Simulation summary

Q: What does r2SCAN give for cubic Laves phase SrPd2 (remark: without LO-TO splitting)?
A: The top optical phonon is 211 cm⁻¹.

Q: What does PET-OMat-S (machine-learned potential) give for GdRu4Ga8 (No. 139) (remark: without LO-TO splitting)?
A: The top optical phonon is 268 cm⁻¹.

Task: estimate the PBE result for Ba2ZnSeO6 (Fm-3m) (remark: without LO-TO splitting).
Answer: top optical phonon 581 cm⁻¹

In experiments on WSi2 (I4/mmm), the highest zone-centre phonon is 450 cm⁻¹ (film, Raman scattering).
Task: estimate the PET-OMat-S (machine-learned potential) result for WSi2 (P6/mmm) (remark: without LO-TO splitting).
Answer: top optical phonon 375 cm⁻¹